Computed values

HSE06+D3 run on defect chalcopyrite ZnGa2Te4 finished: calculated Eg^dir = 2.02 eV, calculated band gap including spin-orbit coupling = 1.34 eV, ρ = 5.88 g/cc, decomposition energy (negative if stable) = -19 meV atom⁻¹; vs measured: band gap = 1.35 eV (defect chalcopyrite, 298 K, structure assignment uncertain), density = 5.67 g/cm³ (defect chalcopyrite, structure assignment uncertain)
HSE06 hybrid DFT run on CsSbO2 (space group C2/c) finished: calculated Eg^dir = 3.44 eV
HSE06 hybrid DFT run on BaSi4O9 (space group P321) finished: calculated Eg^dir = 6.45 eV
HSE06 hybrid DFT run on Ba2MgP2 (space group Cmc21) finished: calculated Eg^dir = 1.81 eV
HSE06 hybrid DFT run on Rb2KScF6 (space group I4/m) finished: calculated Eg^dir = 8.88 eV
HSE06 hybrid DFT run on As2TeS2 (space group C2) finished: calculated Eg^dir = 1.76 eV
HSE06 hybrid DFT run on Ba2Sb2O7 (space group Imma) finished: calculated Eg^dir = 3.28 eV
HSE06 hybrid DFT run on Cu2CdGeTe2S2 (space group C2) finished: calculated Eg^dir = 1.04 eV, calculated band gap including spin-orbit coupling = 0.96 eV
HSE06 hybrid DFT run on anti-La2O3-type Mg3N2 finished: calculated Eg^dir = 2.81 eV; vs measured: Mg3N2 (Ia-3): band gap = 2.8 eV
HSE06 hybrid DFT run on ZrGe2O6 (space group P42/mnm) finished: calculated Eg^dir = 4.45 eV
r²SCAN+U run on CrPuO3 (space group Pnma) finished: calculated Eg^dir = 0.36 eV
HSE06 hybrid DFT run on SrMg2Ga2N4 (space group C2/m) finished: calculated Eg^dir = 2.83 eV